Calculated properties

rhombohedral ScZnAlO₄ (space group R3m), (0001)-plane biaxial strain: +2%, cell clamped out of plane / r2SCAN meta-GGA / calculated smallest direct gap: 3.728 eV
rhombohedral bismuth sulphide (space group R-3m), ε = +2% along [11-20], all other strain components zero / PBE+D3(BJ) / energy relative to the unstrained cell: 2.645 meV/atom / uniaxial stress, positive in tension: 1.819 GPa
tetragonal AgLi₃H₈N₄ (space group I-4), (001) in-plane biaxial strain of -3% / AM05 / hole mass (harmonic mean over directions): 2.463 m_e / energy relative to the unstrained cell: 2.377 meV/atom / mean in-plane stress, positive in tension: -1.608 GPa
rhombohedral ordered GaTe₀.₅Se₀.₅ (space group R3m) / GW (G₀W₀@PBE) / calculated smallest direct gap: 0.814 eV [measured: GaTe0.5Se0.5 (alloy, monoclinic, C2/m): band gap = 1.8 eV (nanostructure, photoluminescence)]